Simulation summary

1. HfTi3Si2Ge2 (No. 6): PET-MAD-S 1.6 (machine-learned potential) volume 16 Å³ per atom
2. hcp Ni (P63/mmc), -2% biaxial strain in the (10-10) plane: LDA (remark: without LO-TO splitting) highest Γ-point phonon frequency 346 cm^-1
3. Cs2MoI6 (P-3m1): PBEsol net spin moment 0.2 μB/atom
4. HfGeO4 (Cm): MACE-MPA-0 (machine-learned potential) ΔEf -2.6 eV/atom
5. MgCr5S8 (No. 216): WC N(E) within ~0.4 eV of EF 0.311 states/eV per atom, spin polarization P close to the Fermi level 96.36 %, maximum site-projected spin moment 3.721 μB
6. BaV3O8 (No. 12): r2SCAN ΔEf -2.8 eV/atom
7. Hf3Zr2VN6 (No. 156): HSE06 volume 11 Å³ per atom
8. KLiCrO4 (No. 82), +2% equibiaxial strain in (001): r2SCAN volume 18 Å³ per atom; vs lab value: unstrained KLiCrO4 (Pna21): volume 15.01 Å³/atom (diffraction)
9. Mn5Fe (No. 38): PBEsol N(E) within ~0.2 eV of EF 1.235 states/eV per atom
10. Mg4NiRhRu2Sb4 (I222): HSE06 (remark: doubtful: it includes the strain energy of another functional's geometry) ΔEf -0.5 eV/atom
11. RhNiAgIn3 (No. 38), (001) biaxial strain, ε∥ = +2%, ε⊥ = 0: PBEsol N(E) within ~0.2 eV of EF 0.458 states/eV per atom, average in-plane normal stress (+ tensile, − compressive) 5.089 GPa
12. Ni3Ga (No. 139): PET-OMat-S (machine-learned potential) K0 181 GPa